DFT results

compound; functional; result; measured
Nowotny–Juza LiZnP; DFT-HSE06; cell parameter a 5.734 angstrom; a = 5.751 Å (powder, X-ray diffraction)
alunite (KAl3(SO4)2(OH)6); PBE, Reuss's bound, as under hydrostatic pressure; K0 43 GPa; -